Calculated properties

1. KAuSe2 (P4/mbm), (100) in-plane biaxial strain of -3%, no out-of-plane cell relaxation: DFT (PBEsol) (remark: without LO-TO splitting) highest optical phonon frequency at Γ 236 cm-1; vs measured: unstrained KAuSe2 (P4/mbm): highest zone-centre phonon = 231 cm⁻¹ (far-infrared absorption)
2. ZrPt6Si4 (P-6m2), in the ZrNi6Si4 lattice: r2SCAN meta-GGA (remark: without LO-TO splitting) highest optical phonon frequency at Γ 646 cm-1